DFT results

When Al2CuAg (Fm-3m, No. 225) (cell parameters taken from RhCuAl2) is calculated with GGA-PBEsol, the mean nearest-neighbour (NN) spacing is 2.573 Å and the average of the 8 shortest interatomic distances from the Ag site is 2.573 Å.
Measurements on unstrained AlN (P63mc) find a band gap of 6.1 eV (direct). When wurtzite AlN (P63mc, No. 186) (biaxial ε∥ = -2%, (0001) plane) is calculated with DFT-LDA, the theoretical energy gap is 4.47 eV.
We ran WC on PtAg2Cl6 (Fm-3m, No. 225) and found that its average volume per atom is 22.0 Å³ per atom.
Experimentally, Mo (Im-3m) has a product of resistivity and mean free path of 6.2 10⁻¹⁶ Ω m² (film, 295 K, by Fuchs' model, Fuchs-Sondheimer fit of resistivity against thickness). Experimentally, unstrained Mo (Im-3m) has a plasma energy of 7.2 eV (295 K, Drude fit). When bcc Mo (under +4.5% shear between [001] and [110]) is calculated with WC, the average DOS within approximately ±0.2 eV of the Fermi level is 0.627 states/eV per atom, the average vF is 7.916 10⁵ m/s, the directionally averaged bare plasma frequency is 8.735 eV, the directionally averaged resistivity–mean free path product is 5.944 10⁻¹⁶ Ω m² and the shear stress is 5.020 GPa.
When Ca2NCl (R-3m, No. 166) (cell parameters taken from Sr2NCl) is calculated with GGA-PBEsol (remark: without LO-TO splitting), the maximum zone-center phonon frequency (no LO-TO splitting) is 362 1/cm.
When nickeline (NiAs) (P63/mmc) is calculated with GGA-PBEsol (remark: doubtful), the average vF is 5.439 10⁵ m/s.
We ran SevenNet-l3i5 (machine-learned potential) on Al (Fm-3m, No. 225) (biaxial ε∥ = +0.8%, (111) plane) and found that its energy relative to the unstrained structure is 0.458 meV per atom and its mean biaxial stress (tension positive) is 0.540 GPa.
In experiments on SrS (Fm-3m), the smallest direct gap is 4.83 eV (NaCl type, single crystal, 2 K, direct gap at X point). We ran GGA-PBE on rock-salt SrS and found that its theoretical direct gap Eg,dir is 2.907 eV.
We ran PBE+D3(BJ) on ordered Ge0.75Si0.25 (P3m1, No. 156) (biaxial ε∥ = -1.5%, (0001) plane) and found that its energy relative to the unstrained structure is 5.855 meV per atom and its mean biaxial stress (tension positive) is -2.878 GPa.
In experiments on Pt2Si (I4/mmm), the formation enthalpy is -213 kJ/mol (298 K). We ran MACE-MPA-0 (machine-learned potential) on Pt2Si (I4/mmm) (remark: doubtful) and found that its E_f is -0.73 eV/atom.
Experiment gives CdSe (P63mc) a band gap of 1.73 eV (wurtzite, at Γ). When wurtzite CdSe (P63mc) is calculated with GW (G₀W₀@PBE), the theoretical direct gap Eg,dir is 1.329 eV.
We ran PET-OMAD-S (machine-learned potential) on Al4Sr (Fmmm, No. 69) and found that its VRH shear modulus G is 13.40 GPa, its VRH-averaged elastic modulus E is 37.02 GPa, its Poisson's ratio (Hill) is 0.381, its longitudinal acoustic velocity (polycrystalline average) is 4.833 km s⁻¹, its S-wave velocity of the polycrystalline material is 2.119 km s⁻¹ and its θD^el is 255.1 K.
When AlNiCoTa (P4mm, No. 99) is calculated with SevenNet-0 (machine-learned potential), the E_f is -0.46 eV/atom.
When 2H-SnS2 (biaxial ε∥ = +0.5%, (0001) plane) is calculated with LDA (VWN), the hole effective mass mh* harmonically averaged over directions is 0.600 m0.
When D022 Al3Nb (I4/mmm, No. 139) ([110] axis strained uniaxially by +2%) is calculated with r²SCAN, the wavenumber of the lowest-lying optical phonon at the Brillouin zone centre (negative if imaginary) is 172.0 1/cm.
We ran GGA-PBEsol on GaRhRuNb (P4mm, No. 99) and found that its wavenumber of the lowest-lying optical phonon at the Brillouin zone centre (negative if imaginary) is 124.3 1/cm.
We ran PBE+D3(BJ) on AlBaGeH (P3m1, No. 156) (under 2 GPa pressure) and found that its wavenumber of the lowest-lying optical phonon at the Brillouin zone centre (negative if imaginary) is 118.2 1/cm.
We ran GGA-PBE on Al3CuPtRh (P4mm, No. 99) and found that its E_f is -0.74 eV/atom.
We ran GGA-PBE on ordered In0.5Ga0.5P (P4/mmm, No. 123) and found that its average volume per atom is 19.6 Å³ per atom.
When unstrained ZrC (Fm-3m) is measured, the zone-centre TO phonon is 13 THz (zone-centre optical mode, TO and LO not distinguished). We ran PET-OMAD-S (machine-learned potential) on rock-salt ZrC (Fm-3m) (+1.5% biaxial strain in the (001) plane) (remark: without LO-TO splitting) and found that its maximum zone-center phonon frequency (no LO-TO splitting) is 432 1/cm.
When TaB2 (P6/mmm) at ambient pressure is measured, the volume is 8.98 Å³/atom (diffraction). When hexagonal TaB2 (under 8 GPa pressure) is calculated with GGA-PBEsol, the average volume per atom is 8.8 Å³ per atom.
We ran GGA-PBEsol on Al2Ta3HfC2 (P3m1, No. 156) and found that its wavenumber of the lowest-lying optical phonon at the Brillouin zone centre (negative if imaginary) is 61.89 1/cm, its 300 K lattice-scattering resistivity in the basal plane is 15.97 μΩ cm, its phonon resistivity ρph parallel to c at T = 300 K is 59.79 μΩ cm, its λ is 0.286 and its electronic mean free path ℓ at 300 K is 8.782 nm.
When GaIn2P3 (P-3m1, No. 164) is calculated with RPBE+D3, the average DOS within approximately ±0.2 eV of the Fermi level is 0.516 states/eV per atom.
When NiZr2 (I4/mcm, No. 140) is calculated with GGA-PBEsol, the resistivity ρ at 300 K is 65.8 μΩ cm.